Simulation summary

crystal; symmetry; system; functional; remark; result; expt.
Hf3TaGa2; Fmm2; (100) surface; DFT-r2SCAN; -; E_vac − EF 4.6 eV; -
LaScIr; No. 129; (1 0 3) facet; r2SCAN+rVV10; -; surface energy σ 1.3 J/m^2; -
La4Ni3O8; I4/mmm; (107) surface; r2SCAN+U; -; H adsorption energy at an anion site -0.68 eV; -
Ca7PbZn24O32; No. 1; -; B3LYP; -; ΔHf -1.9 eV/atom; -
L21 Co2TaAl; -; (1 1 1) facet; DFT-r2SCAN; -; E_vac − EF 4.5 eV; -
Na2Au; No. 140; -; DFT-r2SCAN; -; ΔHf -0.3 eV/atom; -
Ti4MnBi2; No. 140; (1 1 0) facet; RPBE; -; RPBE adsorption energy of O -2.383 eV; -
Au2Ga; No. 36; -; DFT-r2SCAN; -; K0 122 GPa; -
ZrNbN2; No. 194; neutral missing nitrogen atom (v(N)); DFT-r2SCAN; -; ΔM_tot per vacancy 0.00 μ_B; -
Y5Ga3; No. 193; -; r2SCAN+rVV10; -; "highest magnetic moment on any atom 0.08 μ_B; net magnetization 0.05 T; magnitude of the spin polarization at the Fermi level 2 %"; -
Sr2ZrO4; No. 55; -; the study of doping limits (r2SCAN, against HSE06's band edges); -; "p-type pinning level E_pin − E_VBM 1.05 eV; n-type doping limit below the CBM 0.22 eV"; -
ScHf5N6; No. 12; -; DFT-r2SCAN; -; ΔHf -2.0 eV/atom; -
TlMo6Se8; R-3; (10-11) surface; RPBE; -; energy of adsorption of CO (GGA-RPBE) -1.10 eV; -
Ca2Rh3In; No. 166; -; DFT-r2SCAN; -; "elongation of the equilibrium crystal habit 1; flatness of the equilibrium crystal habit 1.012; Wulff area fraction of the main facet family 28 %; Wulff-averaged surface energy 1.27 J/m^2; formation energy of a 5-nanometer particle -0.337 eV/atom; particle sphericity from the Wulff construction 0.98"; -
ordered Sc2Se0.5S2.5; No. 12; selenium on the sulfur site (Se(S)); the study of a defect in HSE06 (in r2SCAN's lattice); -; "HSE06 donor charge transition level below the conduction band minimum 0.68 eV; HSE06 depth of the defect's deepest level from the nearer band edge 0.34 eV"; -
Sr16WSi7O32; P1; (001) surface; DFT-r2SCAN; perhaps lowered by a distortion; surface energy σ 0.9 J/m^2; -
Ga7BN8; No. 8; lead substitutional on gallium (Pb(Ga)); r2SCAN, against HSE06's band edges; -; "donor energy level below the bottom of the conduction band 1.01 eV; EA − EV 2.91 eV; ionisation energy of the defect's deepest level with respect to the closer band edge 1.01 eV"; -
SmNi2Sn2; No. 129; (1 1 3) facet, NSP calculation; DFT-r2SCAN; -; surface energy σ 1.3 J/m^2; -
CeTh2O6; No. 71; -; DFT-r2SCAN; -; "separation between the STH level and the top of the valence band 0.94 eV; stabilisation energy of the self-trapped hole relative to the delocalised hole 0.222 eV"; -
Mg16Hf7TcO32; C2/m; (100) surface; DFT-r2SCAN; -; surface energy σ 1.2 J/m^2; -
Sc3Rh4Si4; No. 71; -; DFT-r2SCAN; -; K0 171 GPa; -
Zr8O2N3; No. 12; -; DFT-r2SCAN; -; net magnetization 0.0 Bohr magnetons per atom; -
UNiOs2; P4/mmm; -; DFT-r2SCAN; -; volume 15 Å³/atom; -
Fe5(PO4)4; P-1; -; DFT-r2SCAN; -; "crystallographic density Dx 3.82 g cm⁻³; signed distance to the hull of all other phases (positive above) 24 meV/atom; cohesive energy Ec 5.33 eV/atom"; -
Ta2Nb; No. 164; -; DFT-r2SCAN; -; "shear elastic modulus 58 GPa; elastic modulus 157 GPa"; -
Th4Ru7Sb6; Im-3m; -; DFT-r2SCAN; -; "crystallographic density Dx 11.23 g cm⁻³; signed distance to the hull of all other phases (positive above) -37 meV/atom; cohesive energy Ec 5.55 eV/atom; DOS at the Fermi level 0.36 per eV per atom"; -
HfNb4Sb4; No. 87; -; DFT-r2SCAN; -; K0 100 GPa; -
B20 RuGe; -; start: r²SCAN; G0W0@r2SCAN; -; "G0W0-corrected r2SCAN minimum direct band gap 0.41 eV; energy difference between the lowest direct and fundamental quasiparticle gaps (G₀W₀, r²SCAN starting point) 0.12 eV"; band gap 0.15 eV (B20 cubic, ceramic, electrical resistivity)
MgB2O4; No. 14; (1 0 0) facet; DFT-r2SCAN; -; ionisation energy 5.5 eV; -
Ba3Pt2Zn2As4; No. 164; -; DFT-r2SCAN; -; volume 25 Å³/atom; -
Sr2Cu9Al; No. 65; (1 1 0) facet; DFT-r2SCAN; -; molecular H2O adsorption energy (DFT, r2SCAN) -0.88 eV; -
NaCl-type ZrB; -; (2 1 1) facet; DFT-r2SCAN; -; E_vac − EF 3.7 eV; ZrB (Fm-3m): work function 4.5 eV